MACE-MPA-0 (machine-learned potential) run on AuBiO2 (P63/mmc) finished: formation energy = -0.83 eV per atom
DFT-HSE06 run on AgZnZr (P-62m) finished: density of states within about 0.2 eV of the Fermi level = 0.606 states/eV per atom
BEEF-vdW run on FeMn (P4/nmm) finished: magnetic moment = 1.59 μB per atom
HSE06+D3 run on Br₆CdMg₂ (C2/m) finished: electron effective mass = 0.37 electron masses
PET-OMat-S+D3(BJ) (machine-learned potential) run on Li2HgSiS2Se2 (Fmm2) finished: bulk modulus = 42 GPa
rev-vdW-DF2 run on GaHSiSr (P3m1), +2.4% biaxial strain in the (10-10) plane finished: volume = 19.3 Å³ per atom; vs measured: unstrained GaHSiSr (P3m1): volume 19.00 Å³/atom (diffraction)
DFT-HSE06 run on CuGeTm (P6₃mc) finished: density of states within about 0.2 eV of the Fermi level = 0.092 states/eV per atom, spin polarisation near the Fermi level = 14.33 %, largest spin moment on one atom = 2.005 μB
DFT-r2SCAN run on CuGa2AsSe2 (I-4m2) finished: median energy of the optical transitions = 4.048 eV
DFT-r2SCAN run on Ag3CuS2 (I41/a), +1.6% biaxial strain in the (001) plane (remark: doubtful: two programs disagree under PBEsol) finished: extinction coefficient at 589 nm = 0.455
DFT-r2SCAN run on BaCuMg (P4/nmm), +1% biaxial strain in the (001) plane finished: density of states within about 0.2 eV of the Fermi level = 0.744 states/eV per atom, mean in-plane stress, positive in tension = 0.217 GPa
DFT-HSE06 run on Ag₂CuFeO₈P₂ (P-4) (remark: doubtful: it relaxed to a cell whose proportions differ from the given one's by over 8%) finished: largest spin moment on one atom = 3.540 μB
DFT-PBEsol run on CrNi6As (P4/mmm) finished: volume = 10.9 Å³ per atom
DFT-PBEsol run on ordered Ge₀.₂₅Sn₀.₇₅ (Pmmn) finished: density of states within about 0.2 eV of the Fermi level = 0.064 states/eV per atom
r2SCAN+D3(BJ) run on AuBr₃FeI (P1) finished: volume = 32.0 Å³ per atom
r2SCAN+D3(BJ) run on Hf2NbSnS8 (P2/m) finished: volume = 21.8 Å³ per atom
optB88-vdW run on WMo3S6Se2 (Imm2), at 2 GPa finished: electron effective mass = 0.66 electron masses
OFR2 run on AgCu₂Ru (P2/m), +1.2% biaxial strain in the (001) plane finished: density of states within about 0.2 eV of the Fermi level = 0.476 states/eV per atom, mean Fermi velocity = 4.755 10⁵ m/s, energy relative to the unstrained cell = 4.542 meV/atom, mean in-plane stress, positive in tension = 4.323 GPa
GW (G₀W₀@HSE06) run on CsNa2TaSe3O (Cm), at 1 GPa finished: calculated band gap = 4.69 eV
DFT (LDA) run on As₂TeZn (R3m), +0.5% biaxial strain in the (0001) plane finished: volume = 24.7 Å³ per atom
vdW-DF2 run on Co₂Cu₃Mo₃ (R32) (remark: doubtful: it includes the strain energy of another functional's geometry) finished: formation energy = 0.43 eV per atom
DFT-HSE06 run on chalcostibite CuSbS2 (Pnma) finished: volume = 21.0 Å³ per atom; vs measured: volume 20.69 Å³/atom (diffraction)
DFT-PBEsol run on NiPd₉Sn₂ (P4/mmm) finished: formation energy = -0.32 eV per atom
DFT (LDA) run on AlCo₂Fe₂ (R-3m) finished: density of states within about 0.2 eV of the Fermi level = 0.615 states/eV per atom, spin polarisation near the Fermi level = -22.36 %, shear modulus (Hill average) = 105.8 GPa, Young's modulus (Hill average) = 273.2 GPa, elastic constant C11 = 415.7 GPa, elastic constant C12 = 147.6 GPa
DFT-HSE06 run on CoFe₄Ni₂ (Fmm2), +3% biaxial strain in the (001) plane finished: calculated band gap = 0.00 eV
AM05 run on La₃Pd₈Pt (R-3m) finished: density of states within about 0.4 eV of the Fermi level = 0.592 states/eV per atom
DFT-r2SCAN run on Al₂MnPt₄V (P4mm), +1.5% shear strain between [100] and [001] finished: magnetic moment = 0.00 μB per atom
DFT-PBEsol run on GeMnNSc₆ (F-43m) finished: density of states within about 0.2 eV of the Fermi level = 0.964 states/eV per atom, spin polarisation near the Fermi level = -22.02 %, largest spin moment on one atom = 3.637 μB
GLLB-SC run on Al₂Mg₂Se₅ (P-3m1), at 1 GPa finished: hole mass (harmonic mean over directions) = 0.733 m_e
SevenNet-l3i5 (machine-learned potential) run on Ba₂CuF₂O₂ (I4/mmm) finished: bulk modulus = 76 GPa
PET-MAD-S 1.6 (machine-learned potential) run on Sc₂Se₂SnTe₂ (Imm2) finished: volume = 28.3 Å³ per atom
DFT-PBEsol run on As₂CdGe (Ama2) finished: formation energy = 0.01 eV per atom; vs measured: As2CdGe (I-42d): formation enthalpy -64.8 kJ/mol
DFT-r2SCAN run on ordered PbHg₁.₅Zn₀.₅S₃ (P3m1) finished: hole mass (harmonic mean over directions) = 0.373 m_e